Simulation summary

[r2SCAN meta-GGA] Mg3(BO3)F3 (P63/m): magnetization M = 0.0 μB per atom
[r2SCAN with independent particles and HSE06's gap, where absorption reaches 1 per μm] PbTi2O6 (Pbcn) (remark: by direct transitions alone, 0.19 eV above the indirect gap): photon energy at α = 1 × 10⁴ cm⁻¹ = 3.62 eV
[r2SCAN meta-GGA] PbCd₆O₈ (Fm3̄m): κ_ph,a (300 K, r2SCAN BTE) = 3.76 W m-1 K-1, κ_lat,b (300 K, BTE, r2SCAN) = 3.76 W m-1 K-1, lattice thermal conductivity along the c axis at 300 K (BTE, r2SCAN) = 3.76 W m-1 K-1, phonon MFP at 50% of cumulative κ_L at 300 K from the Boltzmann transport equation with r2SCAN = 48.1 nm, r2SCAN-BTE orientationally averaged lattice thermal conductivity at 300 K in the isotopically pure limit = 3.78 W m-1 K-1, proportion of heat-carrying phonon scattering due to four-phonon interactions in an r2SCAN BTE calculation at 300 K = 9.3 %
[r2SCAN+U] LiVOF3 (P21): theoretical E_g^dir = 1.08 eV
[r2SCAN meta-GGA] Ca₄Ti₃SnSi₄O₂₀ (P1̄): ρ = 3.79 g/cm^3, ΔE vs. competing phases = 1 meV atom⁻¹, energy of cohesion = 6.34 eV atom⁻¹
[r2SCAN meta-GGA] zircon-type ScVO₄: κ_lat along the highest-conductivity axis (T = 300 K, r²SCAN) = 3.96 W m-1 K-1
[r2SCAN+rVV10] hexagonal La₂O₂S: κ_ph,a (300 K, r2SCAN BTE) = 13.35 W m-1 K-1, κ_lat,b (300 K, BTE, r2SCAN) = 13.35 W m-1 K-1, lattice thermal conductivity along the c axis at 300 K (BTE, r2SCAN) = 9.84 W m-1 K-1, phonon MFP at 50% of cumulative κ_L at 300 K from the Boltzmann transport equation with r2SCAN = 82.1 nm, r2SCAN-BTE orientationally averaged lattice thermal conductivity at 300 K in the isotopically pure limit = 12.20 W m-1 K-1, proportion of heat-carrying phonon scattering due to four-phonon interactions in an r2SCAN BTE calculation at 300 K = 3.6 % [experimental value: thermal conductivity 0.05 W/(cm K) (hexagonal, single crystal)]
[r2SCAN meta-GGA] elpasolite-type K₂NaGaF₆(1 0 0) slab (Fm3̄m): surface energy = 0.6 J/m²
[r2SCAN+rVV10] Cd4B6O13 (I-43m): ρ = 5.08 g/cm^3, ΔE vs. competing phases = 30 meV atom⁻¹, energy of cohesion = 5.68 eV atom⁻¹
[r2SCAN+rVV10] CdBeTe₂ (Pna2₁): elastic shear modulus = 24 GPa, Young's modulus of elasticity = 62 GPa
[r2SCAN+rVV10] GaTa₄Te₆Se₂ (Imm2): ρ = 8.53 g/cm^3, ΔE vs. competing phases = -5 meV atom⁻¹, energy of cohesion = 4.94 eV atom⁻¹
[HSE06 hybrid DFT] Ga₂GeO₅ (P1̄): theoretical band gap = 4.7 eV
[HSE06 hybrid DFT] calcite-type ScBO₃, temperature: 300: κ_L along the highest-κ_L direction (BTE, HSE06, 300 K) = 18.79 W m-1 K-1, HSE06-BTE average κ_lat at 300 K with no isotope scattering = 18.63 W m-1 K-1, HSE06-BTE ratio of four-phonon to total scattering for heat-conducting modes at T = 300 K = 4.8 %, HSE06 BTE mean free path Λ_50 at 50% thermal conductivity accumulation at 300 K = 31.8 nm, 300 K lattice thermal conductivity (LTC) along a from the Peierls–Boltzmann equation using HSE06 = 18.79 W m-1 K-1, b-axis lattice thermal conductivity at 300 K (HSE06, phonon BTE) = 18.79 W m-1 K-1 [experimental value: thermal conductivity 23 W/(m K) (along c, 300 K, absolute steady-state longitudinal heat flow)]
[r2SCAN+rVV10] Mg5TeSe4 (I-4m2): κ_ph,a (300 K, r2SCAN BTE) = 13.49 W m-1 K-1, κ_lat,b (300 K, BTE, r2SCAN) = 13.49 W m-1 K-1, lattice thermal conductivity along the c axis at 300 K (BTE, r2SCAN) = 7.44 W m-1 K-1, phonon MFP at 50% of cumulative κ_L at 300 K from the Boltzmann transport equation with r2SCAN = 60.4 nm, r2SCAN-BTE orientationally averaged lattice thermal conductivity at 300 K in the isotopically pure limit = 12.27 W m-1 K-1, Γ_4ph/Γ_total of heat-carrying phonons (r2SCAN+vdW, 300 K) = 17.1 %
[r2SCAN+rVV10] Pd3Bi2Se2 (C2/m), no spin: atomic volume = 22 Å3/atom
[r2SCAN meta-GGA] BaMg₂Sn₂ (P4/nmm): ρ = 4.78 g/cm^3, ΔE vs. competing phases = -26 meV atom⁻¹, energy of cohesion = 2.97 eV atom⁻¹, N(E_F) = 0.17 per eV per atom